DFT results

## Mg2B3C3 (P63/mcm, hexagonal)
r2SCAN meta-GGA results
magnetic moment: 0.00 μB per atom

## Er2SrTe4 (R-3m, rhombohedral)
r2SCAN+rVV10 results
bulk modulus: 29 GPa

## YLiK2H6 (Fm-3m, cubic)
r2SCAN meta-GGA results
volume: 15.6 Å³ per atom

## Bi2W2O9 (Pbcn)
DD-r2SCANH with spin-orbit coupling results
excess of the least direct gap over the band gap by DD-r2SCANH: 0.08 eV

## Ba8As2Se5 (I4/mmm, tetragonal)
HSE06+D3 results
density: 4.87 g/cm³
energy above competing phases: 126 meV/atom

## Cu2La2SrO7 (I4/mmm, tetragonal)
HSE06 hybrid DFT results
calculated least direct gap: 2.06 eV
calculated band gap with spin-orbit coupling: 1.58 eV

## Ru2DyCaSi2 (P4/nmm, tetragonal)
r2SCAN meta-GGA results
remark: 4f levels left out
calculated band gap: 0.00 eV

## InGaS3 (P31c)
r2SCAN+rVV10 results
magnetic moment: 0.00 μB per atom

## Al4Mg19Ba6 (F-43m, cubic)
r2SCAN meta-GGA results
bulk modulus: 25 GPa

## copper(II) sulfide (R-3m, rhombohedral)
r2SCAN meta-GGA results
density: 4.65 g/cm³
energy above competing phases: 45 meV/atom
cohesive energy: 3.66 eV/atom
states at Fermi level: 0.50 per eV per atom
experiment: CuS (P63/mmc): cohesive energy = 670.2 kJ/mol (standard enthalpy of atomisation at 298 K); CuS (covellite, P63/mmc): density = 4.6 g/cm³

## CdIr5NiMgB2 (Cmmm, orthorhombic)
r2SCAN meta-GGA results
density: 15.14 g/cm³
cohesive energy: 5.81 eV/atom
states at Fermi level: 0.339 per eV per atom

## ScIn2GaO6 (Pna21)
r2SCAN meta-GGA results
bulk modulus: 155 GPa

## Cu2Ba3Ge2O3 (I4/mmm, tetragonal)
r2SCAN+rVV10 results
surface energy of the lowest termination of the easiest face: 0.65 J/m²

## AlGaHgLi2S5 (C2, monoclinic), P-for-S substitution
the study of a defect (r2SCAN, against HSE06's band edges) results
defect's formation energy in mid-gap, under the growth that favours it: 0.69 eV

## ZrNi2Sb (P63/mmc, hexagonal), compare: mixture
LDA against the same mixture relaxed again results
energy in LDA above the mixture of its competing phases: -9 meV per atom

## EuGe16Te31 (P1, triclinic)
r2SCAN+rVV10 results
remark: the magnetic order is undecided
magnetic moment: 0.15 μB per atom

## GaRhEuGe (Pnma, orthorhombic)
r2SCAN meta-GGA results
bulk modulus: 71 GPa

## Gd3O(CO3)3(OH) (P31c, trigonal)
PBEsol ΔSCF, scaled to measurement results
estimated energy of Ce³⁺'s lowest 4f-5d absorption: 3.74 eV

## AlCo7(111) slab (Fm-3m, cubic)
r2SCAN meta-GGA results
adsorption energy of O by r2SCAN: -0.66 eV

## ThSiO4 (I41/a), (105) surface
r2SCAN meta-GGA results
surface energy: 1.20 J/m²

## monoclinic Pr2SiO4Te
r2SCAN meta-GGA results
density: 5.86 g/cm³
energy above competing phases: 5 meV/atom
experiment: Pr2SiO4Te (β, monoclinic): density = 5.981 g/cm³ (single crystal, calculated from X-ray cell)

## V4Ti5C6(201) slab (C2/m, monoclinic)
r2SCAN meta-GGA results
surface energy: 2.31 J/m²

## Tl(OH)2F (C2)
r2SCAN+rVV10 results
formation energy: -1.16 eV per atom

## Sn13O32S2 (Cmmm, orthorhombic)
HSE06 hybrid DFT results
calculated band gap: 2.91 eV

## SrZrW2N6 (C2/c), (22-1) surface
r2SCAN meta-GGA results
remark: perhaps lowered by a distortion
surface energy: 1.19 J/m²

## molybdenum monoboride(001) slab (Pnma, orthorhombic)
r2SCAN meta-GGA results
surface energy: 3.08 J/m²

## Ni3Ca4O10 (P21/c, monoclinic)
HSE06 hybrid DFT results
calculated band gap: 2.30 eV

## NbNaK2F6 (I4/m, tetragonal)
r2SCAN, with faces that a learned potential relaxed and DFT didn't results
formation energy of a 5 nm particle, from slabs that a learned potential relaxed and DFT didn't: -3.014 eV per atom

## Cr2SnO6 (P42/mnm)
r2SCAN meta-GGA results
shear modulus: 110 GPa
Young's modulus: 286 GPa

## wurtzite-derived zinc silicon nitride
HSE06 hybrid DFT results
calculated band gap: 4.82 eV

## Th2N2ClF (R-3m, rhombohedral)
r2SCAN+rVV10 results
shear modulus: 34 GPa
Young's modulus: 89 GPa

## In2Mo2HfC2 (P63/mmc, hexagonal)
r2SCAN meta-GGA results
bulk modulus: 164 GPa